DFT results

In2Au2Sn (space group P-3m1) by r2SCAN => volume 23.8 Å³/atom
FrTl₂NbS₄ (space group I-42m) by r2SCAN => volume 32.6 Å³/atom
antifluorite Mg₂Si, biaxially strained by +1% in the (111) plane by r²SCAN0 => volume 21.3 Å³/atom [expt.: unstrained Mg2Si (Fm-3m): volume 21.34 Å³/atom (diffraction)]
BaSrCaWO₆ (space group I-4) by PBEsol => volume 14.2 Å³/atom
ilmenite-type NaNbO3 (space group R-3) by SevenNet-0+D3(BJ) (machine-learned potential) => volume 13.0 Å³/atom [expt.: volume 12.83 Å³/atom (diffraction)]
Ag2CuPSe4 (space group I-4) by MS-PBEl => volume 23.6 Å³/atom
In₅GaAs₃PSb₂ (space group P1), biaxially strained by -2.4% in the (010) plane by r2SCAN => volume 28.3 Å³/atom
LiScI₄ (space group P2/m) by optB88-vdW => volume 35.1 Å³/atom